Calculated properties

[r²SCAN+rVV10] La3Ge3Cl2 (No. 12): max. eigenvalue of the ωp tensor = 2.83 eV, plasma frequency anisotropy (ωp,max − ωp,min) = 2.19 eV
[PBEsol] Sr2YN2 (No. 166): net magnetization = 0.00 μB per atom
[r2SCAN] ZnGa2S4 (No. 121): calculated direct gap Eg^dir = 2.49 eV
[r2SCAN] CaSnAs (P4/nmm): ΔHf = -0.86 eV per atom
[r²SCAN, from the optical spectrum] Nb3Re2 (P4/mmm): ħω_p (Drude) = 5.35 eV
[r²SCAN with independent particles and G0W0's gap, at long wavelengths] InZrCl4F (C2/m), gap: G0W0, wavelength: 230, thickness: 500: long-wavelength refractive index (IPA) = 1.83, static birefringence Δn (IPA) = 0.189
[r2SCAN] PdCu3Be2 (P4/mmm): cell volume per atom = 10.8 Å³ per atom
[PBEsol] LaHg2Zn2 (No. 139): crystal density = 10.36 g/cm3, electronic density of states at the Fermi level N(EF) = 0.69 per eV per atom
[r²SCAN+rVV10] Ba2ZnI2Cl4 (No. 42): net magnetization = 0.00 μB per atom
[G₀W₀@r²SCAN, before the exciton] Li2B5N5(BH4)2 (No. 1): one-shot GW bandgap before subtracting the exciton binding energy = 7.03 eV
[HSE06] InAlO3 (P63/mmc): calculated VBM–CBM gap = 4.11 eV
[HSE06] Na3VSeS3 (No. 36): calculated direct gap Eg^dir = 1.69 eV
[r2SCAN] wurtz-stannite Li2CdSiS4: calculated VBM–CBM gap = 3.23 eV; vs measured: band gap = 3.76 eV
[HSE06] GaGeSe (No. 166): calculated direct gap Eg^dir = 0.85 eV
[HSE06] Li3NbO4 (No. 5): calculated VBM–CBM gap = 4.64 eV
[r2SCAN] NaAlF4 (No. 11): calculated VBM–CBM gap = 7.64 eV
[r2SCAN] thortveitite-type Sc2Ge2O7: effective hole mass mh* along the direction of largest mass = 9.98 mₑ, energy separation between the highest and second-highest valence bands at the VBM k-point = 0.28 eV, smallest splitting between the lowest and next conduction bands near the conduction band minimum = 0.26 eV, smallest separation ΔE_min to the next band for near-edge hole states = 0.05 eV, energy separation between the CBM and the opposite-spin conduction band edge = 0.00 eV, energy separation between the VBM and the opposite-spin valence band edge = 0.00 eV
[r2SCAN] PrNi2As2 (I4/mmm): ΔHf = -0.88 eV per atom
[r²SCAN+rVV10] AgZrTe5 (Cmcm): calculated VBM–CBM gap = 0.00 eV
[r2SCAN] Sr2UN3Br (No. 129): cell volume per atom = 19.9 Å³ per atom
[r2SCAN] RaBa (No. 227): crystal density = 4.39 g/cm3, cohesive energy per atom = 1.74 eV per atom, electronic density of states at the Fermi level N(EF) = 1.16 per eV per atom
[PBE] YAu2Sn (Fm-3m), wavelength: 633, thickness: 10: minimum plasma energy over polarizations = 6.42 eV, spectral reflectance at 633 nm = 67 %, −ε1/ε2 at 633 nm = 0.70, lightness L* = 84, a* (CIE 1976 L*a*b*) = -1, b* = 10
[r2SCAN] LuCuO2 (No. 194): net magnetization = 0.00 μB per atom
[r2SCAN] Ti2InH2 (No. 139): lowest principal value of ρe-ph at 300 K from the r2SCAN functional = 19.03 uOhm cm